Calculated properties

Compound & Symmetry & System & Theory & Remark & Result & observed \\
\hline
monoclinic ordered In₀.₃₇₅Ga₀.₃₇₅Al₀.₂₅As & No. 8 & beryllium dopant on an aluminum site (site 1 of 2), 1 in 6 & DFT-HSE06 & - & calculated widest gap near the Fermi level 0.831 eV; calculated gap between filled and empty levels 0.000 eV & - \\
trigonal TiSi₃C₄ & No. 156 & - & DFT-HSE06 & - & calculated widest gap near the Fermi level 1.552 eV; calculated gap between filled and empty levels 1.552 eV & - \\
davemaoite (calcium metasilicate) & No. 221 & - & r2SCAN+rVV10 & - & calculated widest gap near the Fermi level 4.974 eV; calculated gap between filled and empty levels 4.974 eV & - \\
monoclinic mercury tungstate (HgWO₄) & No. 15 & zinc dopant on a mercury site, 1 in 4 & DFT-HSE06 & - & calculated widest gap near the Fermi level 3.832 eV; calculated gap between filled and empty levels 3.832 eV & - \\
Cs3Au2I & P4/mmm & S substituting for I, 1 in 4 & rMS-RPBEl & doubtful: the moment doesn't fit the electron count, so bands are partly filled on this k-mesh & calculated widest gap near the Fermi level 1.943 eV; calculated gap between filled and empty levels 0.000 eV & - \\
orthorhombic Rb₂CuVS₄ & No. 70 & molybdenum dopant on a vanadium site, 1 in 4 & DFT-HSE06 & doubtful & calculated widest gap near the Fermi level 1.212 eV & - \\
trigonal SrZrTeO₆ & No. 149 & - & DD-r2SCANH & - & calculated widest gap near the Fermi level 5.993 eV; calculated gap between filled and empty levels 5.993 eV & - \\
monoclinic Cd₅ZnS₃Se₃ & No. 6 & - & r2SCAN+D3(BJ)-ATM & - & calculated widest gap near the Fermi level 1.299 eV; calculated gap between filled and empty levels 1.299 eV & - \\
X1-LSO & - & tungsten dopant on a lutetium site (site 2 of 2), 1 in 8 & HSEsol & - & calculated widest gap near the Fermi level 2.835 eV; calculated gap between filled and empty levels 2.583 eV; net spin moment of the cell 3 μB; largest spin moment on one atom 1.701 μB & undoped Lu2SiO5 (C2/c): optical gap 6.6 eV (8 K) \\
trigonal sodium hexachloromolybdate(III) (Na₃MoCl₆) & No. 163 & chromium dopant on a molybdenum site, 1 in 4 & DFT (LDA) & doubtful & calculated widest gap near the Fermi level 0.745 eV; calculated gap between filled and empty levels 0.745 eV & - \\
trigonal sodium hexafluoroiridate(IV) (Na₂IrF₆) & No. 162 & neutral sodium monovacancy, 27-atom cell & DFT-HSE06 & - & calculated widest gap near the Fermi level 2.510 eV; calculated gap between filled and empty levels 0.000 eV; net spin moment of the cell 4 μB; largest spin moment on one atom 0.784 μB & - \\
orthorhombic Ca₃TaN₃ & No. 63 & neutral calcium monovacancy (4-fold site), 28-atom cell & DFT-HSE06 & - & calculated widest gap near the Fermi level 0.998 eV; calculated gap between filled and empty levels 0.998 eV & - \\
YScGa2N4 & P2/m & neutral N vacancy (next to 3 Ga, 1 Sc and 2 Y), 32-atom cell & DD-r2SCANH & doubtful: a hybrid seldom loses a moment, so this one has probably kept a false state from its start & calculated widest gap near the Fermi level 1.480 eV; calculated gap between filled and empty levels 0.000 eV; net spin moment of the cell 0.000 μB; largest spin moment on one atom 0.000 μB & - \\
rhombohedral Cd₂Zn₅S₅Te₂ & No. 160 & - & vdW-DF-C09 & - & calculated widest gap near the Fermi level 0.241 eV; calculated gap between filled and empty levels 0.241 eV & - \\
trigonal NbGaF₆ & No. 149 & - & DFT-HSE06 & - & calculated widest gap near the Fermi level 4.162 eV; calculated gap between filled and empty levels 4.162 eV & - \\
BaAu2O2 & I41/amd & neutral Ba vacancy, 30-atom cell & DFT-r2SCAN & - & calculated widest gap near the Fermi level 2.139 eV; calculated gap between filled and empty levels 0.000 eV & - \\